PBEsol run on ordered Mg0.2Hg0.8S0.4Se0.6 (space group Imm2, #44) finished: atomic volume = 27.0 Å^3/atom
r²SCAN+D3(BJ) run on C10H10Cl4N2Pt (space group C2/m, #12), under 1 GPa finished: atomic volume = 10.9 Å^3/atom; vs expt.: C10H10Cl4N2Pt (C2/m) at ambient pressure: volume = 11.74 Å³/atom (173 K, diffraction)
r2SCAN run on Ti3Cu5 (space group P4/mmm, #123) finished: atomic volume = 13.5 Å^3/atom
PET-OMAD-S+D3(BJ) (machine-learned potential) run on Na3InCl6 (space group R-3, #148) finished: atomic volume = 24.0 Å^3/atom